First-principles data

crystal & space group & case & expt. & method & remark & result \\
\hline
orthorhombic La3N2Sb & Pmmn & - & - & r²SCAN+rVV10 & - & shear modulus 32 GPa; Young's modulus 84 GPa \\
delafossite copper aluminum oxide & R-3m & - & - & Boltzmann equation in r²SCAN & - & relative coherence contribution to the lattice thermal conductivity at 300 K (BTE, r2SCAN) 0.25 %; smallest eigenvalue of the κL tensor at 300 K (r2SCAN-BTE) 56.08 W/(m K); mean fractional phonon linewidth at T = 300 K from r²SCAN Boltzmann transport calculations 1.95 % \\
orthorhombic Ge3La3Rh2 & Cmcm & - & - & DFT-r2SCAN & - & calculated density 7.58 g cm⁻³; energy relative to competing phases 61 meV atom⁻¹; cohesive energy 5.21 eV atom⁻¹; total density of states (TDOS) at EF 0.61 per eV per atom \\
cubic AlAu2Zr & Fm-3m & - & - & r²SCAN, with independent particles & - & optical constant k of the film at 365 nm 2.48; optical constant n of the film at a wavelength of 365 nm 2.56 \\
(101) monoclinic C5Ni3Pr4 surface & C2/m & without spin polarization & - & DFT-r2SCAN & - & surface energy γ 1.33 J/m² \\
orthorhombic Ni2RhS4 & Imma & - & - & r²SCAN+rVV10 & - & bulk modulus B0 114 GPa \\
tetragonal In3MnPt12 & P4/mmm & - & - & DFT-r2SCAN & - & shear modulus 67 GPa; Young's modulus 181 GPa \\
cubic Al4SmSr & F-43m & - & - & r²SCAN with the coupling to phonons & - & r2SCAN Sommerfeld coefficient 8.54 mJ/(mol K²) \\
triclinic Li5O16Ti8 & P1 & - & - & r²SCAN+rVV10 & - & spin polarization of the current (negative for minority spin) 0.00 %; RMS Fermi velocity vF,rms 3.51 10⁵ m/s; minimum plasma energy ħω_p over all directions 0.53 eV; ρλ product 53.5 10⁻¹⁶ Ω m²; resistivity–mean free path product along the most favorable axis 34.4 10⁻¹⁶ Ω m²; worst-axis ρλ product 598.1 10⁻¹⁶ Ω m² \\
trigonal BiCuTe2 & P3m1 & - & - & r²SCAN+rVV10 & - & minimum optical vibrational frequency 41 cm⁻¹; highest zone-centre vibrational frequency including the LO shift 164 cm⁻¹ \\
cubic IrSbZr & F-43m & temperature: 300 & thermal conductivity 9.3 W/(m K) (polycrystal, 97% dense, 300 K, laser flash) & DFT-r2SCAN & - & lattice contribution to the c-axis thermal conductivity at 300 K from Boltzmann transport theory at the r2SCAN level 19.48 W/(m K) \\
TiP & P63/mmc & - & - & DFT-r2SCAN & - & theoretical band gap 0.00 eV \\
Ta3SiN & Cmcm & - & - & DFT-r2SCAN & - & bulk modulus B0 266 GPa \\
trigonal Br2Sr2Te & P-3m1 & temperature: 300 & - & DFT-HSE06 & - & largest eigenvalue of the κl tensor at 300 K (HSE06 + BTE) 3.09 W/(m K); average isotopically pure lattice thermal conductivity at 300 K (BTE, HSE06) 2.20 W/(m K); fractional four-phonon scattering rate Γ4/Γ_tot of heat-carrying phonons at 300 K from the HSE06 Boltzmann transport equation (BTE) 13.0 %; MFP below which phonons contribute 50% of κ_lat at 300 K (HSE06, BTE) 25.4 nm; phonon thermal conductivity along a at 300 K from the BTE with HSE06 force constants 3.09 W/(m K); κL along b at 300 K (BTE, HSE06) 3.09 W/(m K) \\
Ti3O2 & R-3c & (11-23) surface & - & DFT-r2SCAN & - & WF 3.61 eV \\
monoclinic KSc5Se8 & C2/m & - & - & r²SCAN+rVV10 & - & bulk modulus B0 45 GPa \\
tetragonal NVZr & P4/nmm & - & - & DFT-r2SCAN & - & calculated density 6.78 g cm⁻³; energy relative to competing phases -54 meV atom⁻¹; cohesive energy 6.41 eV atom⁻¹; total density of states (TDOS) at EF 0.35 per eV per atom \\
monoclinic Cs2HfTe3 & C2/c & - & - & DFT-HSE06 & - & theoretical band gap 1.71 eV \\
orthorhombic SbScTe3 & Pnma & - & - & Meep, on r²SCAN+rVV10 with the gap of HSE06 & - & wire-grid extinction ratio (ER) at λ = 193 nm 11.6 dB; wire grid polarizer transmission (193 nm) 23 % \\
orthorhombic BaH2 (barium hydride) & Pnma & - & - & derived from AMSET without the carriers' screening of phonons (r²SCAN's bands fitted to HSE06's, with spin-orbit coupling), and from the phonons' Boltzmann equation (r²SCAN) & - & figure of merit zT at 900 K and optimal hole doping, with κl scaled from its 300 K value 0.17 \\
elpasolite CuF6NaRb2 & - & temperature: 300 & - & r²SCAN+U & without scattering by spins & maximum directional κL at 300 K from the r2SCAN+U phonon Boltzmann transport equation 2.59 W/(m K); average lattice thermal conductivity of the isotopically pure crystal at 300 K (BTE, r2SCAN+U) 2.60 W/(m K); lattice thermal conductivity along the a axis at 300 K from the Boltzmann transport equation with r2SCAN+U 2.59 W/(m K); b-axis lattice thermal conductivity κl at T = 300 K from Boltzmann transport theory at the r²SCAN+U level 2.59 W/(m K); c-axis lattice thermal conductivity at 300 K from the Boltzmann transport equation with r2SCAN+U 2.59 W/(m K) \\
K2VS2F & P-3m1 & - & - & r²SCAN+rVV10 & - & shear modulus 30 GPa; Young's modulus 75 GPa \\
monoclinic C3Ho2V2 & C2/m & - & - & DFT-r2SCAN & - & bulk modulus B0 147 GPa \\
cubic Ga16Ir7Ti6 & Fm-3m & - & - & DFT-r2SCAN & - & calculated density 10.24 g cm⁻³; energy relative to competing phases 74 meV atom⁻¹; cohesive energy 4.81 eV atom⁻¹; total density of states (TDOS) at EF 0.41 per eV per atom \\